DFT results

Compound, Symmetry, Case, Functional, Remark, Result, experimental value
Al₂BeTe₄, "I-4, #82", -, GGA-PBEsol, -, bulk modulus B 38 GPa, -
TiPbSc₂O₆, "R3, #146", "(0001) in-plane biaxial strain of +3.6%, no out-of-plane cell relaxation", HSE, -, computed Eg^dir 3.953 eV, -
CaMgRh2Ge2, P-3m1, -, r2SCAN+SOC, -, E_f -0.72 eV/atom, -
PdRuSc₂, "P4/mmm, #123", -, BEEF-vdW, without LO-TO splitting, ω_max(Γ) 310 1/cm, -
GaCu₂Pt₃, "P2/m, #10", -, HSEsol, -, cell volume per atom 13.5 Å3/atom, -
InPdPt, "C2/m, #12", -, r²SCAN, -, electronic density of states near the Fermi level (within about 0.2 eV) 0.304 states/eV per atom; ħω_p (directional average) 5.500 eV; orientation-averaged ρλ product 13.61 10⁻¹⁶ Ω m², -
Ni₄Fe, "Immm, #71", +1.5% (100) biaxial strain, PET-OMat-S (machine-learned potential), without LO-TO splitting, ω_max(Γ) 256 1/cm, -
AgPdZrMg, "F-43m, #216", -, LDA (VWN), -, electronic density of states near the Fermi level (within about 0.2 eV) 0.794 states/eV per atom; average band velocity magnitude at EF 3.985 10⁵ m/s, -
InPbCsCl₆, "P312, #149", "under uniaxial strain of -2.4% in the [11-20] direction, other dimensions fixed", HSE, -, mean distance to the closest neighbouring atom 2.676 Å; minimum first-shell distance around Pb 2.880 Å; distance from Pb to its farthest first-shell neighbor 2.903 Å, -
ordered Cs₀.₅Rb₀.₅ZnAs, "P-3m1, #164", -, r²SCAN, -, hole effective mass mh* harmonically averaged over directions 0.129 m_e, -
Mg2RuIn, P63/mmc, -, GGA-PBEsol, without LO-TO splitting, ω_max(Γ) 311 1/cm, -
K2CaSnO4, P2/m, -, GGA-PBEsol, -, E_f -2.01 eV/atom, -
W₂TaN₃, "P4/mmm, #123", -, HSE, -, cell volume per atom 11.7 Å3/atom, -
CuPtF6, R-3, -1% uniaxial strain along [0001], MS1, -, computed VBM–CBM gap 0.00 eV, -
V₃HfS₃Se₅, "Pm, #6", lattice fixed to that of HfPt₃S₃Se₅, LDA, -, computed VBM–CBM gap 0.00 eV, -
BeZn4S5, I-4m2, -, r2SCAN+D3(BJ), -, CBM effective mass 0.23 m_e, -
Ti2Ag2NiCuZn2, P-4m2, -, GGA-PBEsol, -, cell volume per atom 14.2 Å3/atom, -
GaCoPdTi, "F-43m, #216", -, HSE12s, -, cell volume per atom 14.1 Å3/atom, -
B₃N₂As, "R32, #155", lattice fixed to that of B₃N₂P, HSE, -, computed VBM–CBM gap 1.97 eV, -
ScY₃As₃S, "Amm2, #38", -, r2SCAN+rVV10, -, computed VBM–CBM gap 0.00 eV, -
BiSc₄Sb₃Se₄, "I4mm, #107", -, r²SCAN, without LO-TO splitting, ω_max(Γ) 237 1/cm, -
BiSbTi₄O₁₁, "Cm, #8", -, r²SCAN, doubtful: the cell and its end members may not have kept one structure, ΔE_mix vs. C2/m Bi₂Ti₄O₁₁ and C2/m Sb₂Ti₄O₁₁ -0.645 meV atom⁻¹, -
Mg2Sn3PbAs4, Pm, -, HSE, -, E_f -0.24 eV/atom, -
ScYO4, Cm, -, GGA-PBEsol, -, computed Eg^dir 3.588 eV, -
Zn6SeSTe4, I222, -, r²SCAN, -, cell volume per atom 23.6 Å3/atom, -
HfGe, "Cmcm, #63", -, r2SCAN-L, -, computed VBM–CBM gap 0.00 eV, "HfGe (Pnma): band gap = 0 eV (metallic, no gap)"
InLi₂LaO₄, "P-3m1, #164", -, SevenNet-0 (machine-learned potential), -, elastic tensor component C11 109.6 GPa; elastic tensor component C12 61.20 GPa; elastic tensor component C13 47.59 GPa; elastic tensor component C33 175.7 GPa; elastic tensor component C44 -5.53 GPa, -
Ta2CrIr, P4/mmm, -, GGA-PBEsol, -, cell volume per atom 15.1 Å3/atom, -
PbCa₂SrTeSe₃, "Pm, #6", -, optB88-vdW, -, E_f -1.70 eV/atom, -
AlCoRu, "Cmcm, #63", +1.6% (001) biaxial strain, r²SCAN, without LO-TO splitting, ω_max(Γ) 417 1/cm, -
BaSrAu2Si4P6, Pm, -, GGA-PBEsol, doubtful, εs 18.6, -
BaSrMnWO6, F-43m, -, HSE12s, doubtful: the cell and its end members may not have kept one structure, ΔE_mix vs. Fm-3m Ba₂MnWO₆ and Fm-3m Sr₂MnWO₆ 5.294 meV atom⁻¹, -